{"formula": "cubic SrSnO3", "sg": "Pm-3m", "xc": "DFT (PBEsol)", "VRH Poisson's ratio": 0.250, "longitudinal wave velocity of the polycrystalline aggregate [km/s]": 6.695, "polycrystalline shear wave velocity [km/s]": 3.865, "Debye temperature from elastic wave velocities [K]": 537.5}
{"formula": "ordered GaSb0.75P0.25", "sg": "P-43m, No. 215", "xc": "DFT-LDA", "VRH Poisson's ratio": 0.248, "empirically predicted hardness HV [GPa]": 5.634, "longitudinal wave velocity of the polycrystalline aggregate [km/s]": 4.512, "polycrystalline shear wave velocity [km/s]": 2.611, "Debye temperature from elastic wave velocities [K]": 292.7}
{"formula": "BaPbNb2O6", "sg": "Fm-3m, No. 225", "xc": "DFT (r2SCAN)", "VRH Poisson's ratio": 0.341, "longitudinal wave velocity of the polycrystalline aggregate [km/s]": 6.046, "polycrystalline shear wave velocity [km/s]": 2.973, "Debye temperature from elastic wave velocities [K]": 416.7}
{"formula": "TiNbRu2", "sg": "Fm-3m, No. 225", "xc": "DFT (PBEsol)", "VRH Poisson's ratio": 0.365, "longitudinal wave velocity of the polycrystalline aggregate [km/s]": 5.975, "polycrystalline shear wave velocity [km/s]": 2.759, "Debye temperature from elastic wave velocities [K]": 376.8}
{"formula": "K2PdF6", "sg": "Fm-3m", "xc": "DFT (PBEsol)", "VRH Poisson's ratio": 0.290, "longitudinal wave velocity of the polycrystalline aggregate [km/s]": 3.052, "polycrystalline shear wave velocity [km/s]": 1.661, "Debye temperature from elastic wave velocities [K]": 221.0}
{"formula": "Zr3Sc", "sg": "Pm-3m, No. 221", "xc": "DFT (PBE)", "VRH Poisson's ratio": 0.310, "longitudinal wave velocity of the polycrystalline aggregate [km/s]": 4.748, "polycrystalline shear wave velocity [km/s]": 2.491, "Debye temperature from elastic wave velocities [K]": 290.5}
{"formula": "luzonite-type In0.25Ga0.75As", "xc": "PBEsol+D3", "VRH Poisson's ratio": 0.274, "empirically predicted hardness HV [GPa]": 5.641, "longitudinal wave velocity of the polycrystalline aggregate [km/s]": 4.709, "polycrystalline shear wave velocity [km/s]": 2.629, "Debye temperature from elastic wave velocities [K]": 302.3}
{"formula": "PbSe", "sg": "Fm-3m", "case": "at 4 GPa", "xc": "DFT (r2SCAN)", "VRH Poisson's ratio": 0.290, "longitudinal wave velocity of the polycrystalline aggregate [km/s]": 3.626, "polycrystalline shear wave velocity [km/s]": 1.973, "Debye temperature from elastic wave velocities [K]": 216.9, "experiment": "PbSe (Fm-3m) at ambient pressure: transverse speed of sound 1750 m/s (300 K, ultrasonic pulse-echo); PbSe (NaCl type, Fm-3m) at ambient pressure: longitudinal speed of sound 3220 m/s; PbSe (cubic, Fm-3m) at ambient pressure: Debye temperature 138 K (single crystal); PbSe (rock salt, Fm-3m) at ambient pressure: Poisson's ratio 0.29 (ultrasonic sound velocity)"}
{"formula": "Cu3TaTe4", "sg": "P-43m, No. 215", "xc": "DFT (PBEsol)", "VRH Poisson's ratio": 0.232, "longitudinal wave velocity of the polycrystalline aggregate [km/s]": 3.064, "polycrystalline shear wave velocity [km/s]": 1.809, "Debye temperature from elastic wave velocities [K]": 203.6}
{"formula": "L12 Pt3In", "sg": "Pm-3m, No. 221", "xc": "BLYP", "VRH Poisson's ratio": 0.372, "longitudinal wave velocity of the polycrystalline aggregate [km/s]": 3.741, "polycrystalline shear wave velocity [km/s]": 1.688, "Debye temperature from elastic wave velocities [K]": 217.4, "experiment": "Debye temperature 272 K (Cu3Au type, calorimetric, extrapolated to 0 K)"}
{"formula": "γ-GeTe", "sg": "Pnma, No. 62", "xc": "r2SCAN+rVV10", "remark": "doubtful", "VRH Poisson's ratio": 0.085, "experiment": "GeTe (rhombohedral, R3m): Poisson's ratio 0.25 (ceramic, 300 K, derived from ultrasonic sound velocities)"}
{"formula": "C15 CaAl2", "xc": "PBEsol+D3(BJ)", "VRH Poisson's ratio": 0.192, "longitudinal wave velocity of the polycrystalline aggregate [km/s]": 7.128, "polycrystalline shear wave velocity [km/s]": 4.401, "Debye temperature from elastic wave velocities [K]": 532.3}
{"formula": "δ-NbN", "xc": "DFT (PBEsol)", "VRH Poisson's ratio": 0.306, "longitudinal wave velocity of the polycrystalline aggregate [km/s]": 7.950, "polycrystalline shear wave velocity [km/s]": 4.200, "Debye temperature from elastic wave velocities [K]": 638.5, "experiment": "Poisson's ratio 0.26 (sound velocity), Debye temperature 363 K (calorimetric, heat capacity); NbN (hexagonal epsilon-NbN, P63/mmc): longitudinal speed of sound 8.77 km/s (ceramic, 300 K, ultrasonic interferometry), transverse speed of sound 4.91 km/s (ceramic, 300 K, ultrasonic interferometry)"}
{"formula": "diamond cubic Si", "sg": "Fd-3m", "xc": "DFT-LDA", "VRH Poisson's ratio": 0.223, "empirically predicted hardness HV [GPa]": 9.942, "longitudinal wave velocity of the polycrystalline aggregate [km/s]": 8.799, "polycrystalline shear wave velocity [km/s]": 5.256, "Debye temperature from elastic wave velocities [K]": 642.7, "experiment": "Poisson's ratio 0.22 (diamond, single crystal), microindentation hardness 11.27 GPa, longitudinal speed of sound 9.04 km/s, transverse speed of sound 5.84 km/s, Debye temperature 645 K (single crystal, 280 K)"}
{"formula": "FeCo", "sg": "Pm-3m, No. 221", "case": "using the TiCo cell parameters", "xc": "DFT (r2SCAN)", "VRH Poisson's ratio": 0.160, "longitudinal wave velocity of the polycrystalline aggregate [km/s]": 5.170, "polycrystalline shear wave velocity [km/s]": 3.289, "Debye temperature from elastic wave velocities [K]": 454.1}
{"formula": "cubic CsCaBr3", "xc": "DFT (PBE)", "VRH Poisson's ratio": 0.270, "longitudinal wave velocity of the polycrystalline aggregate [km/s]": 3.077, "polycrystalline shear wave velocity [km/s]": 1.728, "Debye temperature from elastic wave velocities [K]": 169.5}
{"formula": "cubic perovskite PbZrO3", "xc": "DFT (PBEsol)", "VRH Poisson's ratio": 0.292, "longitudinal wave velocity of the polycrystalline aggregate [km/s]": 5.880, "polycrystalline shear wave velocity [km/s]": 3.190, "Debye temperature from elastic wave velocities [K]": 437.3}
{"formula": "B2 NiAl", "xc": "DFT (PBE)", "VRH Poisson's ratio": 0.304, "longitudinal wave velocity of the polycrystalline aggregate [km/s]": 6.596, "polycrystalline shear wave velocity [km/s]": 3.501, "Debye temperature from elastic wave velocities [K]": 507.4, "experiment": "Poisson's ratio 0.313 (polycrystal, 295 K)"}
{"formula": "MgCa2TeO6", "sg": "Fm-3m, No. 225", "xc": "DFT (r2SCAN)", "VRH Poisson's ratio": 0.233, "longitudinal wave velocity of the polycrystalline aggregate [km/s]": 7.587, "polycrystalline shear wave velocity [km/s]": 4.474, "Debye temperature from elastic wave velocities [K]": 648.4}
{"formula": "Ti2CoSi", "sg": "F-43m, No. 216", "xc": "DFT (PBE)", "VRH Poisson's ratio": 0.335, "longitudinal wave velocity of the polycrystalline aggregate [km/s]": 6.462, "polycrystalline shear wave velocity [km/s]": 3.223, "Debye temperature from elastic wave velocities [K]": 450.6}
{"formula": "LiLaSn2O6", "sg": "Fm-3m, No. 225", "xc": "DFT (PBE)", "VRH Poisson's ratio": 0.277, "longitudinal wave velocity of the polycrystalline aggregate [km/s]": 6.619, "polycrystalline shear wave velocity [km/s]": 3.673, "Debye temperature from elastic wave velocities [K]": 512.8}
{"formula": "Cu2O", "sg": "Pn-3m, No. 224", "xc": "DFT (PBEsol)", "VRH Poisson's ratio": 0.479, "longitudinal wave velocity of the polycrystalline aggregate [km/s]": 4.683, "experiment": "Poisson's ratio 0.455 (Cu2O type, Hill average from single-crystal elastic constants, ultrasonic pulse), longitudinal speed of sound 4.5 km/s (single crystal)"}
{"formula": "Ag", "sg": "Fm-3m, No. 225", "xc": "DFT (PBE)", "VRH Poisson's ratio": 0.362, "longitudinal wave velocity of the polycrystalline aggregate [km/s]": 3.578, "polycrystalline shear wave velocity [km/s]": 1.666, "Debye temperature from elastic wave velocities [K]": 213.9, "experiment": "Poisson's ratio 0.37 (fcc), longitudinal speed of sound 3650 m/s (298 K), transverse speed of sound 1.61 km/s (298 K), Debye temperature 215 K (fcc, 298 K)"}
{"formula": "Cs2ClBr", "sg": "Fm-3m", "xc": "DFT (PBEsol)", "VRH Poisson's ratio": 0.270, "longitudinal wave velocity of the polycrystalline aggregate [km/s]": 2.588, "polycrystalline shear wave velocity [km/s]": 1.453, "Debye temperature from elastic wave velocities [K]": 145.6}
{"formula": "Ti3Ag", "sg": "Pm-3m, No. 221", "xc": "DFT (PBE)", "VRH Poisson's ratio": 0.418, "longitudinal wave velocity of the polycrystalline aggregate [km/s]": 4.895, "polycrystalline shear wave velocity [km/s]": 1.836, "Debye temperature from elastic wave velocities [K]": 240.4}
{"formula": "GeSiO3", "sg": "Pm-3m", "xc": "DFT (PBE)", "VRH Poisson's ratio": 0.257, "longitudinal wave velocity of the polycrystalline aggregate [km/s]": 8.634, "polycrystalline shear wave velocity [km/s]": 4.937, "Debye temperature from elastic wave velocities [K]": 773.6}
{"formula": "vacancy-ordered double perovskite Cs2SnCl6", "sg": "Fm-3m", "xc": "DFT (PBEsol)", "VRH Poisson's ratio": 0.266, "longitudinal wave velocity of the polycrystalline aggregate [km/s]": 2.321, "polycrystalline shear wave velocity [km/s]": 1.310, "Debye temperature from elastic wave velocities [K]": 138.5}
{"formula": "cubic PbTiO3", "sg": "Pm-3m", "xc": "PW91", "VRH Poisson's ratio": 0.277, "longitudinal wave velocity of the polycrystalline aggregate [km/s]": 6.069, "polycrystalline shear wave velocity [km/s]": 3.373, "Debye temperature from elastic wave velocities [K]": 482.6, "experiment": "PbTiO3 (tetragonal perovskite, P4mm): Poisson's ratio 0.2; PbTiO3 (P4mm): Debye temperature 337 K (polycrystal, calorimetric, specific heat)"}
{"formula": "δ-TaN", "xc": "DFT (PBEsol)", "VRH Poisson's ratio": 0.340, "longitudinal wave velocity of the polycrystalline aggregate [km/s]": 5.871, "polycrystalline shear wave velocity [km/s]": 2.891, "Debye temperature from elastic wave velocities [K]": 441.3}
{"formula": "α-CsSnI3", "xc": "PBEsol+D3(BJ)", "VRH Poisson's ratio": 0.305, "longitudinal wave velocity of the polycrystalline aggregate [km/s]": 2.613, "polycrystalline shear wave velocity [km/s]": 1.385, "Debye temperature from elastic wave velocities [K]": 130.2}
{"formula": "K2ReBr6", "sg": "Fm-3m", "case": "on the lattice of K2ReCl6", "xc": "DFT (PBE)", "VRH Poisson's ratio": 0.333, "longitudinal wave velocity of the polycrystalline aggregate [km/s]": 3.115, "polycrystalline shear wave velocity [km/s]": 1.559, "Debye temperature from elastic wave velocities [K]": 170.8}
{"formula": "Ba2TiPbO6", "sg": "Fm-3m, No. 225", "xc": "DFT (PBEsol)", "VRH Poisson's ratio": 0.254, "longitudinal wave velocity of the polycrystalline aggregate [km/s]": 5.956, "polycrystalline shear wave velocity [km/s]": 3.420, "Debye temperature from elastic wave velocities [K]": 468.4}